Simulation summary

compound & symmetry & case & method & calculated minimum vertical band gap [eV] & lab value \\
\hline
BGaAlP$_{3}$ & #156 & - & HSE06 & 1.878 & - \\
hexagonal ZnSe & - & -4.5% biaxial strain in (10$\bar{1}$0), no Poisson relaxation & PBEsol & 1.609 & unstrained ZnSe (wurtzite, P63mc): band gap 2.8 eV (0 K, direct) \\
tetragonal SrWO$_{4}$ & - & [110] axis strained by +1.6%, remaining dimensions unchanged & HSE06 & 6.048 & - \\
fergusonite LuNbO4 & C2/c & +1.6% uniaxial strain along [100] & r2SCAN+D3(BJ)-ATM & 4.204 & - \\
Mg2Zn2SeTe3 & Cm & on the lattice of Mg2Zn2STe3 & B3LYP & 2.654 & - \\
Cu2O & Pn-3m & - & HSE12s & 2.306 & band gap 2.17 eV (cuprite) \\
Sn$_{2}$PbSiO$_{8}$ & #44 & - & PBEsol & 0.517 & - \\
YSc$_{2}$InN$_{4}$ & #47 & +1.5% biaxial strain parallel to (010) & sX-LDA & 1.490 & - \\
ordered GeS$_{0.2}$Se$_{0.6}$Te$_{0.2}$ & #160 & at a pressure of 3 GPa & HSEsol+SOC & 0.423 & - \\
ordered AgIn$_{0.5}$Ga$_{0.5}$Te$_{2}$ & #82 & at a pressure of 2 GPa & r2SCAN & 0.783 & AgIn0.5Ga0.5Te2 (alloy, I-42d): band gap 1.16 eV (film, 295 K, optical absorption edge) \\
Na$_{2}$TlTaSe$_{4}$ & #121 & - & DD-r2SCANH & 3.028 & - \\
AlTe & R3m & - & rev-vdW-DF2 & 1.503 & - \\